First-principles data

With LAK, we obtain for LiI [Fm-3m] a calculated smallest direct gap of 5.840 eV. In experiments on it, the optical gap is 5.94 eV (lowest exciton peak).

Calculations on the (11-20) surface of TiSiC2 [P63mc] (8.0 Å film) with PBE yield an ionization energy of 4.31 eV.

Calculations on the (001) face of orthorhombic InCl (indium(I) chloride) [Cmcm] (13.4 Å thick film) with PBEsol yield an ionization energy of 4.87 eV.

With MACE-MPA-0 (machine-learned potential), we obtain for monoclinic Sb3AlGa2P2As4 [Cm] a volume of 24.7 Å³/atom.

Calculations on a (11-20)-oriented rhombohedral ordered CdS0.8Se0.2 surface [R3m] (6.3 Å thick film) with PBE yield a calculated smallest direct gap of 1.680 eV.

With PBEsol, we obtain for the (100) surface of rutile HfO2 [P42/mnm] (4.9 Å film) an ionization energy of 7.71 eV.

Calculations on an isolated sheet of monoclinic V2MoO8 [Cm] (2-layer) with B3LYP (remark: doubtful) yield an electron affinity of 7.47 eV.

Calculations on a (010)-oriented monoclinic TiGeSi surface [C2/c] (12.5 Å thick film) with PBEsol yield a work function of 4.59 eV.

With rVV10, we obtain for trigonal HfSTe [P3m1] a density of states within about 0.2 eV of the Fermi level of 0.225 states/eV per atom and a mean Fermi velocity of 3.871 10⁵ m/s.

Calculations on PtNiSiGe [P21] with r2SCAN yield a volume of 14.3 Å³/atom.

With MACE-MPA-0 (machine-learned potential), we obtain for rhombohedral FeCoSi4 [R-3m] (remark: without LO-TO splitting) a highest zone-center phonon frequency of 315 cm-1.

Calculations on a (110)-oriented zincblende gallium phosphide surface (5.8 Å thick film) with PBEsol yield an electron affinity of 5.00 eV. When the (110) surface of GaP (F-43m) is measured, the electron affinity is 3.74 eV ((110) face, photoemission ionisation energy less the band gap).

Calculations on cubic ordered Na0.75Li0.25Cl [Pm-3m] with LDA (remark: doubtful: the cell and its end members may not have kept one structure) yield an energy of mixing from LiCl and NaCl in the Fm-3m structure of 27.38 meV/atom.

With PBEsol, we obtain for orthorhombic ordered Mg0.75Zn0.25O [Cmmm] a volume of 9.4 Å³/atom.

Calculations on tetragonal ZrSn2GeO8 [I-4] with PBE yield a volume of 11.3 Å³/atom.

With r2SCAN+D3(BJ)-ATM, we obtain for rock-salt LiCl [Fm-3m] a mean electronic relative permittivity of 2.858, a long-wavelength refractive index (mean over directions) of 1.691 and a birefringence (extraordinary less ordinary index) of 0.000. In the lab, it shows an electronic permittivity of 2.7 (table mostly at 300 K) and a refractive index of 1.662 (at 589 nm, 298 K).

Calculations on the (110) face of cubic Mg2Si (magnesium silicide) [Fm-3m] (11.2 Å thick film) with PBE+D3(BJ) yield a calculated band gap of 0.16 eV. When bulk Mg2Si (cubic, Fm-3m) is measured, the band gap is 0.77 eV.

Calculations on zincblende cadmium telluride [F-43m] with PBE+D4 yield a volume of 35.1 Å³/atom. Experimentally, it has a volume of 34.01 Å³/atom (diffraction).

Calculations on the (100) surface of CaNi2Ge2 [I4/mmm] (8.1 Å film) with PBE (remark: doubtful: it includes the strain energy of another functional's geometry) yield a surface energy of 1.28 J/m2.

Calculations on an isolated sheet of TiSnSe3S with PBE yield a density of states within about 0.4 eV of the Fermi level of 0.253 states/eV per atom and an energy of mixing from TiSnS4 and TiSnSe4 as such sheets of -8.098 meV/atom.

Calculations on indium replacing tin (In_Sn) (site 2 of 4) in trigonal ordered Sn0.5Ge0.5 [P3m1] (+1% equibiaxial strain parallel to (0001), In doping level 6.25%) with LDA yield a calculated gap between filled and empty levels of 0.000 eV.

Calculations on a neutral Si interstitial in CoNiSi4 [P-1] (36-atom cell, from the pure elements) with r2SCAN (remark: doubtful: it includes the strain energy of another functional's geometry) yield a formation energy of 4.38 eV.

With PBE, we obtain for a film, in (10-10) orientation, of Ru (ruthenium) (thickness ≈ 12 Å, Fe substituted for the outermost Ru) a net magnetic moment of 0.48 μB/atom.

With PBEsol, we obtain for tetragonal Ca2Cd6SiGe [P4mm] a lattice constant a of 6.169 Å and a lattice constant c of 5.976 Å.

With WC, we obtain for rhombohedral Ag4AlGa3O8 [R-3m] a volume of 11.9 Å³/atom.

Calculations on tetragonal Lu2Pd2In [P4/mbm] with PBE (remark: doubtful) yield a density of states within about 0.2 eV of the Fermi level of 0.585 states/eV per atom.

With PBE, we obtain for a neutral gallium-on-aluminum antisite (Ga_Al) (site 2 of 2) in rhombohedral InGaAl2O6 [R3] (40-site supercell) a mean outward shift of the defect site's first shell of neighbours of 0.060 Å and a largest shift of a host atom of 0.073 Å.

Calculations on a (100)-oriented tetragonal HfSiS surface [P4/nmm] (5.3 Å thick film) with WC (remark: doubtful: it includes the strain energy of another functional's geometry) yield a surface energy of 2.01 J/m2.

Calculations on the (110) surface of 3C-SiC [F-43m] (15.5 Å film, hydrogen-capped) with PBEsol yield an electron affinity of 3.47 eV.

Calculations on a neutral copper-site vacancy (V_Cu) (site 2 of 2) in tetragonal Cu2CdSiSe4 [I-4] (32-atom supercell, elemental reference states) with PBEsol yield a formation energy of 0.33 eV.

Calculations on monoclinic Al3V3N8 [Pm] with LDA yield a calculated widest gap near the Fermi level of 0.713 eV and a calculated gap between filled and empty levels of 0.713 eV.

Calculations on orthorhombic YAl2InN4 [Pmmm] with PBEsol yield a hole mass (harmonic mean over directions) of 0.566 m_e and a highest zone-centre vibration of the computed cell of 698.7 cm⁻¹.